compound; symmetry; system; method; remark; result; expt.
TcMgF6; R-3; at 5 gigapascals; r²SCAN; doubtful: the average over energy may be far from the value at the Fermi level itself, and can even change the other way; density of states within about 0.2 eV of the Fermi level 1.939 states/eV per atom; -
C28H16S2; P2_1/c; at 4.5 gigapascals; PET-OMAD-S+D3(BJ) (machine-learned potential); -; volume 8 Å³ per atom; C28H16S2 (P21/c) at ambient pressure: volume 10.14 Å³/atom (113 K, diffraction)
AgHg2GaSe3S; Cm; -; HSE06; -; computed smallest direct gap 0.748 eV; -
caesium hexachlorotantalate; C2/m; -; PBEsol; -; mean electron effective mass 1.54 electron masses; -
ordered Mg0.25Cd0.5Zn0.25Te; R3m; -; r²SCAN; -; computed band gap 1.4 eV; -
Rb3ErV2O8; P-3m1; on the lattice of K3ErV2O8; r²SCAN; -; net magnetic moment 0.2 μB per atom; -
Zn4SSe2Te; R3m; -; Stillinger-Weber (force field); -; lowest optical phonon at the zone centre (negative if imaginary) 55.59 cm⁻¹; -
SrPdO3; P63/mmc; -; HSE06; -; volume 14 Å³ per atom; -